We ran PET-OMAD-S (machine-learned potential) on monoclinic ordered W<sub>0.5</sub>Mo<sub>0.5</sub> (P2/m) (ε<sub>biax</sub> = +3% in the (001) plane) and found that its V/N is 16.0 A^3/atom.
When orthorhombic Pb1 Se2 Sn1 (Pmn2<sub>1</sub>) is calculated with SevenNet-0 (machine-learned potential) (remark: doubtful: it includes the strain energy of another functional's geometry), the heat of formation is -0.49 eV/atom.
When tetragonal Si10 V1 W4 (I4/mmm) (under an applied pressure of 8 GPa) is calculated with DFT (PBE), the lattice parameter a is 3.170 Å, the lattice constant c is 38.89 Å, the mass density is 9.072 g/cm^3, the mean NN distance is 2.555 Å, the shortest bond length from W to its first coordination sphere is 2.580 Å and the d<sub>max</sub> from W to its first coordination shell is 2.638 Å.
When Br3 Li6 N1 (Fm-3m) at ambient pressure is measured, the volume is 17.59 Å³/atom (diffraction). We ran DFT (PBE) on cubic Br3 Li6 N1 (Fm-3m) (under an applied pressure of 4 GPa) and found that its V/N is 16.2 A^3/atom.
We ran DFT-LDA on tetragonal Cl7 Co2 K3 (I4/mmm) and found that its maximum atom-resolved spin moment is 2.255 μ_B.
When orthorhombic Br3 Cl3 Cs2 Pb2 (Pmmm) is calculated with DFT (PBEsol), the m<sub>e</sub>* is 0.19 m₀.
When SrPbTi2O6 (Pmm2) is calculated with DFT (PBE), the heat of formation is -2.75 eV/atom.
We ran HSE06@PBE on trigonal ordered ZnS<sub>0.5</sub>Se<sub>0.5</sub> (P3m1) and found that its computed direct gap E<sub>g</sub>,dir is 2.482 eV.